DFT results

Formula & Symmetry & Case & Method & Atomic volume [Å³ per atom] & observed \\
\hline
intermetallic PdCu$_{8}$ & I4/mmm & [001] axis strained uniaxially by +2.4% & GFN1-xTB (tight binding) & 14.0 & - \\
T′-La$_{2}$CuO$_{4}$ & - & - & r2SCAN & 14.3 & La2CuO4 (Cmce): volume = 13.63 Å³/atom (diffraction) \\
IrPt & Pm-3m & - & vdW-DF2 & 16.8 & - \\
Ti2Co3Ga & R-3m & - & WC & 12.6 & - \\